We ran r²SCAN+rVV10 on LiCoPO₄ (No. 15) and found that its largest atomic spin magnetic moment is 2.651 μB. In experiments on LiCoPO4 (Pnma), the ordered moment is 3.54 μB (for Co, at a low temperature, by neutron diffraction, on a single crystal).
When a neutral Cl interstitial in Tl2MnCl2Br4 (I4/mmm) (36-atom cell) is calculated with DFT-HSE06, the largest atomic spin magnetic moment is 3.595 μB.
When the (001) face of Ca₂FeN₂ (No. 12) (5.6 Å film) is calculated with DFT-r2SCAN (remark: not the ground state), the largest atomic spin magnetic moment is 2.508 μB.
We ran r²SCAN+rVV10 on an ultrathin sheet of Mn₂CoO₆ and found that its largest atomic spin magnetic moment is 2.678 μB.
When Hf₃VS₈ (No. 10) is calculated with HSE03, the largest atomic spin magnetic moment is 1.097 μB.
We ran LDA+U on BaSrNiF₆ (No. 156) and found that its largest atomic spin magnetic moment is 1.724 μB.
We ran HSE12 on a neutral missing Pd atom (VPd) (site 4 of 4) in Pd₉Ni₂Te (No. 123) (24-atom cell) and found that its largest atomic spin magnetic moment is 1.678 μB.
We ran DFT-HSE06 on the (001) face of Cr₄AlTe₈ (No. 216) (5.5 Å film) and found that its largest atomic spin magnetic moment is 3.438 μB.
When the (110) face of Ga₂V₂O₇ (No. 12) (14.6 Å film) is calculated with DFT-r2SCAN, the largest atomic spin magnetic moment is 1.309 μB.
We ran r²SCAN+rVV10 on the (112̄0) face of SrNiTeO₆ (No. 149) (5.0 Å film) and found that its largest atomic spin magnetic moment is 0.939 μB.
When the (100) surface of Ga2MnWO8 (Cmmm) (9.5 Å film) is calculated with r²SCAN+rVV10, the largest atomic spin magnetic moment is 3.504 μB.
When Sn substituting for In (site 2 of 2) in ScIn2CrO6 (R3) (1 in 8) is calculated with DFT-r2SCAN, the largest atomic spin magnetic moment is 2.571 μB.
We ran DFT-r2SCAN on the (100) face of CrSnO₄ (No. 119) (7.6 Å film) and found that its largest atomic spin magnetic moment is 1.790 μB.
When CsTmS₂ (No. 166) is calculated with DFT-PBEsol, the largest atomic spin magnetic moment is 1.645 μB.
When BaMnAs2O8 (C2/m) is calculated with HISS (remark: not the ground state), the largest atomic spin magnetic moment is 2.753 μB.
We ran DFT-PBEsol on a (100)-cut slab of Rb₃NiO₂ (about 9 Å thick, with Na for the outermost Rb) and found that its largest atomic spin magnetic moment is 0.944 μB.
We ran DFT-HSE06 on Si incorporated on the As sublattice (SiAs) in AsOF (No. 9) (1 in 12) (remark: doubtful: differences from other cells or methods may come from unequal k-meshes, smearings or other settings) and found that its largest atomic spin magnetic moment is 0.145 μB.
We ran BEEF-vdW on an ultrathin sheet of CuC₄N₂H₄Cl₂ (No. 12) (3 layers) and found that its largest atomic spin magnetic moment is 0.524 μB.
We ran AK13 on Zn₂Cr₃AlSe₈ (No. 166) and found that its largest atomic spin magnetic moment is 3.249 μB.
We ran DFT-r2SCAN on Fe incorporated on the Ir sublattice (FeIr) in Ba₂IrO₄ (No. 139) (1 in 5) and found that its largest atomic spin magnetic moment is 3.913 μB.
When LaBi3Fe4O12 (Pm) is calculated with r²SCAN+rVV10, the largest atomic spin magnetic moment is 4.071 μB.
When CaSc₂MoO₆ (No. 146) is calculated with r²SCAN+rVV10, the largest atomic spin magnetic moment is 1.259 μB.
We ran DFT-r2SCAN on CrFCl₂ (No. 71) and found that its largest atomic spin magnetic moment is 2.523 μB.
We ran DFT-r2SCAN on P incorporated on the O sublattice (P_O) (site 6 of 8) in V₃GaO₈ (No. 1) (1 in 24) (remark: doubtful: the cells may differ in a second way, such as a distortion that only some of them made, so their differences needn't come from the stated change) and found that its largest atomic spin magnetic moment is 1.083 μB.